Simulation summary

Task: estimate the DFT-PBEsol result for Hg2Zn5S5Se2 (space group R3m) (-0.8% biaxial strain in the (0001) plane).
Answer: hole mass (harmonic mean over directions) 0.301 m_e, energy relative to the unstrained cell 1.190 meV/atom and mean in-plane stress, positive in tension -0.974 GPa

Q: What does HSE06+D3 give for AlSBr (space group P2_1/m)?
A: The lattice constant a is 5.787 Å, the lattice constant b is 3.686 Å, the lattice constant c is 7.915 Å, the density is 2.733 g/cm³, the mean distance to the nearest neighbour is 2.254 Å and the β of the conventional cell is 90.50 °.

Task: estimate the hybrid DFT (HSE06) result for Pb3SiC6 (space group R3m).
Answer: calculated band gap 0.00 eV

Q: What does DFT (r2SCAN) give for TlGa2 (space group I4/mmm)?
A: The density of states within about 0.2 eV of the Fermi level is 0.436 states/eV per atom, the mean Fermi velocity is 11.62 10⁵ m/s, the elastic constant C11 is 30.24 GPa, the elastic constant C12 is 40.74 GPa, the elastic constant C13 is 33.41 GPa and the elastic constant C33 is 40.86 GPa.

Q: What does DFT (r2SCAN) give for InGa3Al3As7 (space group R3m) (-2.25% biaxial strain in the (0001) plane, other dimensions held)?
A: The electron effective mass is 0.09 electron masses.

Task: estimate the hybrid DFT (HSE06) result for Gd2S3-type Y2O3 (space group Pnma).
Answer: lattice constant a 5.951 Å, lattice constant b 3.304 Å, lattice constant c 12.93 Å, density 5.899 g/cm³, mean distance to the nearest neighbour 2.257 Å and shortest distance from O to its first shell of neighbours 2.213 Å
Measurements on Y2O3 (cubic, Mn2O3 type, Ia-3) find a density of 5.01 g/cm³ (X-ray cell dimensions).

Task: estimate the B1WC result for SrN6 (space group Fddd).
Answer: calculated band gap 4.93 eV

Task: estimate the rSCAN result for rock-salt GeS (space group Fm-3m).
Answer: volume 19.5 Å³ per atom
As measured, GeS (Pnma) has a volume of 20.48 Å³/atom (diffraction).

Q: What does hybrid DFT (HSE06) give for Mg4ZnCdSe6 (space group C2)?
A: The formation energy is -1.11 eV per atom.

Task: estimate the GW (G₀W₀@HSE06) result for Al2SeSCl2 (space group Pm).
Answer: calculated band gap 6.00 eV

Task: estimate the PBEsol+DMFT result for FeTi2Te4 (space group C2/m).
Answer: largest lasting moment of a d shell in the paramagnet 1.385 μB, largest instantaneous moment of a d shell 2.067 μB and mass enhancement of the quasiparticles 2.061

Task: estimate the DFT (LDA) result for dhcp aluminum (+2.25% biaxial strain in the (0001) plane) (remark: without LO-TO splitting).
Answer: highest zone-center phonon 328 cm⁻¹

Task: estimate the r2SCAN+D3(BJ) result for C2Cl4N3Bi (space group Cmcm).
Answer: formation energy 0.03 eV per atom

Task: estimate the DFT-PBEsol result for tenorite (copper(II) oxide) (remark: doubtful: it relaxed to a cell whose proportions differ from the given one's by over 8%).
Answer: volume 10.7 Å³ per atom
Experiment gives it a volume of 10.13 Å³/atom (diffraction).

Task: estimate the DFT (r2SCAN) result for Sc3S4 (space group C2/m) (-1.5% biaxial strain in the (010) plane).
Answer: longest distance from Sc to its first shell of neighbours 2.609 Å and strain normal to the (010) plane 0.725 %

Q: What does PBEsol+DMFT give for Zr6MnSn2 (space group P-62m) (at 4 GPa)?
A: The largest lasting moment of a d shell in the paramagnet is 0.381 μB, the largest instantaneous moment of a d shell is 2.019 μB and the mass enhancement of the quasiparticles is 1.080.

Task: estimate the PET-OMat-S (machine-learned potential) result for Y2CoCuO6 (space group R-3) (remark: without LO-TO splitting).
Answer: highest zone-center phonon 574 cm⁻¹

Q: What does PET-OMat-S (machine-learned potential) give for Fe3NiN4 (space group P-43m)?
A: The volume is 9.6 Å³ per atom.

Task: estimate the DFT (r2SCAN) result for Li2Ta2SeTe3 (space group P3m1) (at 4 GPa).
Answer: shear modulus (Hill average) 48.65 GPa, Young's modulus (Hill average) 120.8 GPa, elastic constant C11 154.2 GPa, elastic constant C12 42.25 GPa and elastic constant C13 49.44 GPa

Task: estimate the DFT-PBEsol result for Fe2GaSi (space group P4/mmm).
Answer: bulk modulus 231 GPa

Q: What does hybrid DFT (HSE06) give for KHf2Cl6 (space group P-31m)?
A: The calculated band gap is 0.00 eV.

Q: What does DFT (r2SCAN) give for AuCu8 (space group I4/mmm)?
A: The lattice constant a is 7.748 Å, the lattice constant c is 3.646 Å, the density is 10.70 g/cm³ and the mean distance to the nearest neighbour is 2.505 Å.

Q: What does rev-vdW-DF2 give for B2PN (space group Pm)?
A: The formation energy is -0.28 eV per atom.

Task: estimate the DFT (LDA) result for Ru4Pd4Ni (space group I4/mmm) (+3% uniaxial strain along [001]).
Answer: density of states within about 0.2 eV of the Fermi level 1.510 states/eV per atom